| Crystal | Space group | System | experiment | Functional | Remark | Result |
|---|---|---|---|---|---|---|
| Ni3CoSiGe3 | Pm, monoclinic | - | - | PBEsol | - | electronic density of states near the Fermi level (within about 0.2 eV) 0.302 states/eV per atom |
| InCuAg | P3m1, trigonal | - | - | PBE | - | electronic density of states near the Fermi level (within about 0.2 eV) 0.276 states/eV per atom |
| Cu5Pt | C2/m, monoclinic | - | - | vdW-DF | - | electronic density of states near the Fermi level (within about 0.2 eV) 0.318 states/eV per atom |
| ordered Sn0.9Si0.1 | R3m, rhombohedral | - | - | PBEsol | doubtful | electronic density of states near the Fermi level (within about 0.2 eV) 0.076 states/eV per atom |
| FeB | Pnma, orthorhombic | uniaxially strained by -2.4% along [010] | unstrained FeB (Pnma): ordered moment 1.1 μB (for Fe, 4 K, magnetisation) | WC | - | electronic density of states near the Fermi level (within about 0.2 eV) 0.744 states/eV per atom; DOS spin polarization near EF -75.51 %; maximum spin magnetic moment on a single atom 1.198 Bohr magnetons |
| FeInO3 | P6_3/mmc, hexagonal | - | - | SCAN | - | electronic density of states near the Fermi level (within about 0.2 eV) 0.223 states/eV per atom; DOS spin polarization near EF 33.36 %; maximum spin magnetic moment on a single atom 4.069 Bohr magnetons |
| CuSe | P4_2/mmc, tetragonal | - | - | PBEsol | - | electronic density of states near the Fermi level (within about 0.2 eV) 0.341 states/eV per atom; mean carrier speed at the Fermi energy 7.431 10⁵ m/s |
| TaVN2 | P3m1 | - | - | LAK | - | electronic density of states near the Fermi level (within about 0.2 eV) 0.286 states/eV per atom; mean carrier speed at the Fermi energy 3.148 10⁵ m/s |
| TiCuS2 | P-3m1, trigonal | - | - | r2SCAN | - | electronic density of states near the Fermi level (within about 0.2 eV) 0.632 states/eV per atom; mean carrier speed at the Fermi energy 3.288 10⁵ m/s |
| WTaCO | P3m1, trigonal | at the lattice parameters of TaWCN | - | PBE | - | electronic density of states near the Fermi level (within about 0.2 eV) 0.866 states/eV per atom; mean carrier speed at the Fermi energy 2.147 10⁵ m/s |
| MoZrS5 | Pm, monoclinic | 4 GPa | - | PBE | doubtful | electronic density of states near the Fermi level (within about 0.2 eV) 0.155 states/eV per atom |
| TaGe | F-43m, cubic | - | - | PBE | - | electronic density of states near the Fermi level (within about 0.2 eV) 0.855 states/eV per atom; mean carrier speed at the Fermi energy 3.669 10⁵ m/s |
| RuBi2 | Pnnm | - | - | LDA (VWN) | - | electronic density of states near the Fermi level (within about 0.2 eV) 0.289 states/eV per atom |
| Ga3Y | Pm-3m, cubic | at the lattice parameters of YAl3 | - | PBEsol | - | electronic density of states near the Fermi level (within about 0.2 eV) 0.399 states/eV per atom; mean carrier speed at the Fermi energy 7.695 10⁵ m/s |
| Ir3Mo3Ge2Si | P-6, hexagonal | - | - | LAK | - | electronic density of states near the Fermi level (within about 0.2 eV) 0.822 states/eV per atom |
| FeNi3 | R-3m, rhombohedral | uniaxially strained by -3.6% along [0001] | unstrained FeNi3 (phase not stated): ordered moment 2.91 μB (for Fe) | r2SCAN | - | electronic density of states near the Fermi level (within about 0.2 eV) 0.987 states/eV per atom; mean carrier speed at the Fermi energy 3.263 10⁵ m/s; DOS spin polarization near EF -72.56 %; maximum spin magnetic moment on a single atom 2.792 Bohr magnetons |